InSb (P3̄m1) | r2SCAN+rVV10 | E_form -0.03 eV per atom [experimental value: InSb (zincblende, F-43m): formation enthalpy -29.3 kJ/mol, or -0.152 eV/atom (298 K)]
Li₄IrO₄ (C2/m) | DFT (r2SCAN) | magnetization M 0.00 Bohr magnetons per atom
SrReO₃ (Pnma) | hybrid DFT (HSE06) | calculated minimum direct band gap 2.74 eV
KSbO₂ (C2/c) | hybrid DFT (HSE06) | calculated band gap 2.83 eV
Li₂GaMoO₄ (P2/c) | r2SCAN+U | maximum on-site magnetic moment 1.59 Bohr magnetons | magnetic polarization J 0.00 T | energy gain of the FM state over the most stable alternative spin configuration -486 meV per magnetic atom
WPN₃ (R3m) | r2SCAN+rVV10 | density 8.38 g/cm3 | crystal binding energy relative to isolated atoms 5.44 eV per atom | density of states at the Fermi level 0.211 per eV per atom
Ti₃W (P2₁/m) | DFT (r2SCAN) | relative excess of N(E) just below EF over N(E) just above 1 % | smaller of the densities of states just below and just above the Fermi level 1.33 per eV per atom
CsZn4Fe5S12 (P1) | hybrid DFT (HSE06) | calculated band gap 2.25 eV
B₂O₃ (Fdd2) | DFT (r2SCAN) | volume 14.7 A^3/atom [experimental value: B2O3 (P3121): volume 9.05 Å³/atom (diffraction)]
Nb₄Fe₅Sb₄ (P4̄3m) | DFT (r2SCAN) | density 8.77 g/cm3 | energy above the convex hull of competing phases 139 meV/atom | crystal binding energy relative to isolated atoms 4.65 eV per atom | density of states at the Fermi level 0.15 per eV per atom
GaHf₂O₄ (Pmn2₁) | DFT (r2SCAN) | E_form -3.16 eV per atom
Al₂SnO₅ (Pnna) | r2SCAN+rVV10 | density 5.33 g/cm3 | energy above the convex hull of competing phases 157 meV/atom | crystal binding energy relative to isolated atoms 5.83 eV per atom
Cu₂Te (Fm3̄m) | DFT (r2SCAN) | magnetization M 0.00 Bohr magnetons per atom
ScCoNi4 (F-43m), double counting: fixed, bands: r2scan, kelvin: 600 | r2SCAN+DMFT at 600 K with a fixed double counting | magnetic-ion share of the DMFT DOS at the gap edge where that share is smaller (0 if gapless or if a wide band sets the gap) 0.00 % | mean long-time local moment on cobalt in dynamical mean-field theory 1.63 Bohr magnetons
CsTl₂Fe₃O₆ (P2₁), double counting: following, kelvin: 600 | r2SCAN+DMFT at 600 K, paramagnetic | PM-state E_gap (DMFT) 2.0 eV | largest long-lived local moment along one axis in paramagnetic DMFT 4.60 Bohr magnetons | largest DMFT instantaneous on-site magnetic moment (z component) 4.64 Bohr magnetons
MgAl2O4 (Cmcm) | DFT (r2SCAN) | calculated band gap 6.16 eV
NdSc(BH₄)₆ (Fm3̄) | r2SCANh | average E_des (full H₂ desorption) 0.33 eV per molecule | maximum mass loss as H₂ 8.69 %
ZrFe₄P₂ (P4₂/mnm) | DFT (r2SCAN) | bulk modulus 161 GPa
Sb3Te7 (C2/m) | r2SCAN+rVV10 | magnetization M 0.00 Bohr magnetons per atom
Zn₃O (P3) | DFT (r2SCAN) | volume 13.2 A^3/atom
L12 ScRh₃ | DFT (r2SCAN) | volume 14.8 A^3/atom [experimental value: volume 14.81 Å³/atom (diffraction)]
CuMgO₂ (C2/m) | r2SCAN+U | density 5.13 g/cm3 | energy above the convex hull of competing phases 28 meV/atom
Mg₁₄AlCr₃O₆(CO₃)₁₄ (R3) | hybrid DFT (HSE06) | calculated band gap 3.72 eV
SrHf₂CoP₄ (R3m) | r2SCAN+rVV10 | magnetization M 0.00 Bohr magnetons per atom
Ge2Te (Cmcm) | DFT (r2SCAN) | E_form 0.00 eV per atom
CoSc2VN4 (Cmcm) | DFT (r2SCAN) | maximum on-site magnetic moment 0.55 Bohr magnetons | magnetic polarization J 0.08 T | magnitude of the spin polarization at the Fermi level 44 % | energy gain of the FM state over the most stable alternative spin configuration 17 meV per magnetic atom
InNb6Te3Se5 (P-6) | DFT (r2SCAN) | volume 21.9 A^3/atom
Zr₃Ta₃Si₂B (P6̄2m), (303̄1) slab | DFT (r2SCAN) | surface energy per unit area 2.55 J m-2
La₂NiO₅ (Pc) | r2SCAN+U | calculated band gap 0.21 eV
PdHfO4 (P-3m1) | DFT (r2SCAN) | E_form -1.95 eV per atom
CrC3O6 (R-3) | r2SCAN+U+rVV10 | maximum on-site magnetic moment 2.45 Bohr magnetons | magnetic polarization J 0.00 T | energy gain of the FM state over the most stable alternative spin configuration -10 meV per magnetic atom
CsAgMoS₄ (I4̄) | AFQMC on the volume (with the RPA's size correction and r2SCAN+rVV10's curve) | equilibrium volume V0 from auxiliary-field QMC 27.28 A^3/atom